- MnNb2O6 (space group P42/mnm), on the lattice of CuNb2O6: hybrid DFT (HSE06) largest on-site spin moment 4.348 μB
- Co3Pt2 (space group P-3m1): PBEsol+DMFT highest long-lived on-site d-electron moment in the paramagnetic (PM) phase 1.194 μB, max. instantaneous d moment 1.760 μB, quasiparticle mass enhancement 2.433
- α-cristobalite GeO2 (space group P41212): DFT (r2SCAN) average volume per atom 15 Å³/atom [expt.: GeO2 (P42/mnm): volume = 9.26 Å³/atom (diffraction)]
- Al7P5As2 (space group R3m): DFT (r2SCAN) enthalpy of formation -0.7 eV atom⁻¹
- HfPt2Se4Te2 (space group Cm), biaxially strained by +2% in the (001) plane: DFT (LDA) near-Fermi-level density of states (DOS, window half-width ≈ 0.2 eV) 0.218 states/eV per atom
- VO2 (vanadium dioxide) (space group I4_1/amd): DFT-PBEsol near-Fermi-level density of states (DOS, window half-width ≈ 0.2 eV) 0.634 states/eV per atom, DOS spin polarization near EF 95.46 %, largest on-site spin moment 1.034 μB, E − E_fluorite -236.4 meV/atom
- CsKTeSe (space group P3m1): DFT-PBEsol CBM effective mass 0.29 m0
- 1T-platinum diselenide, uniaxially strained by +1% along [11-20]: r2SCAN+D3(BJ) average volume per atom 21 Å³/atom [expt.: unstrained PtSe2 (P-3m1): volume = 20.18 Å³/atom (diffraction)]
- Ir4P4Se3S (space group R3): DFT (r2SCAN) average volume per atom 16 Å³/atom
- Mn2CuC (space group R-3m): DFT-PBEsol total magnetic moment per atom 1.1 μB per atom
- FeOI (space group P2/c): vdW-DF-C09 largest on-site spin moment 3.583 μB
- Fe2P2O7 (space group C2/m), +1% uniaxial strain along [010]: DFT-PBEsol (remark: doubtful: this method may have relaxed the cell to another structure than the given one) calculated electronic band gap 0.2 eV
- CdHgSSe (space group P2221): revTPSS (remark: doubtful: it includes the strain energy of another functional's geometry) relative energy vs. Pmm2 ordering -0.067 meV/atom
- MgVI4 (space group C2/m), collinear up-up-down state: HSE06+D3(BJ) calculated electronic band gap 3.8 eV
- C8O4Te2 (space group Pnnm), biaxially strained by +3% in the (001) plane, cell otherwise fixed: HSE06+D3 (remark: without LO-TO splitting) highest Γ-point phonon frequency 1899 cm^-1
- Ba4SbTe2Cl (space group I4/mmm): DD-PBE0 calculated minimum direct band gap 1.359 eV
- NbTa2W8 (space group C2/m): hybrid DFT (HSE06) enthalpy of formation -0.1 eV atom⁻¹
- Ru2CoNiAl4 (space group P4mm): PET-OMat-S (machine-learned potential) B0 176 GPa
- Y2PdMn3Al4 (space group P-4m2): PET-OMat-S (machine-learned potential) (remark: doubtful: it relaxed to a cell whose proportions differ from the given one's by over 8%) average volume per atom 18 Å³/atom
- NbCu2Al (space group P4/mmm): rSCAN average volume per atom 14 Å³/atom
- Y2Cr2B3 (space group C2/m): PET-OMat-S (machine-learned potential) G_Hill 34.16 GPa, Hill Young's modulus EH 92.55 GPa, VRH Poisson's ratio 0.355, polycrystalline P-wave velocity 5.590 km s⁻¹, transverse elastic wave velocity in the polycrystal 2.651 km s⁻¹, elastic Debye temperature θD 357.4 K
- MoW3Rh8 (space group Pm): hybrid DFT (HSE06) (remark: doubtful: it includes the strain energy of another functional's geometry) relative energy vs. Cm ordering -0.075 meV/atom
- Pb5Hf3Ti2O15 (space group R3m), pressurized to 5 GPa: hybrid DFT (HSE06) ΔV/V0 -3.242 %
- HfNb3Co8Al4 (space group Pm-3m): rMS-RPBEl (remark: doubtful: it includes the strain energy of another functional's geometry) enthalpy of formation -0.5 eV atom⁻¹
- RuIr8 (space group I4/mmm): MACE-MPA-0 (machine-learned potential) enthalpy of formation 0.0 eV atom⁻¹
- Au2AgCu2Zn2 (space group C2/m): rev-vdW-DF2 (remark: doubtful: it includes the strain energy of another functional's geometry) enthalpy of formation -0.1 eV atom⁻¹
- CdFeC2O6 (space group R-3): DFT-PBEsol enthalpy of formation -1.3 eV atom⁻¹
- Co3GaAl2In (space group C2/m), -1.5% biaxial strain in the (001) plane: DFT (r2SCAN) near-Fermi-level density of states (DOS, window half-width ≈ 0.2 eV) 0.390 states/eV per atom, DOS spin polarization near EF 25.57 %, largest on-site spin moment 0.539 μB
- MnPdNi (space group C2/m), pressurized to 7.5 GPa: GAM near-Fermi-level density of states (DOS, window half-width ≈ 0.2 eV) 0.607 states/eV per atom, DOS spin polarization near EF -54.09 %, largest on-site spin moment 3.851 μB
- Mg3Hg2S4Se (space group I-4m2): PET-OMat-S (machine-learned potential) enthalpy of formation -0.9 eV atom⁻¹
- Sr2TeI2 (space group R-3m): DFT (LDA) lowest zone-centre optic mode frequency (negative when imaginary) 49.81 cm^-1
- MoCo4Pt (space group F-43m), biaxially strained by +1% in the (001) plane: DFT (LDA) near-Fermi-level density of states (DOS, window half-width ≈ 0.2 eV) 1.491 states/eV per atom, DOS spin polarization near EF -53.76 %, largest on-site spin moment 0.613 μB, spin-orbit-induced magnetic anisotropy energy (positive for an easy axis) 0.013 meV/atom, MAE per unit volume (positive for easy-axis anisotropy) 0.184 MJ/m³, orbital magnetic moment μL of the most magnetic species 0.028 μB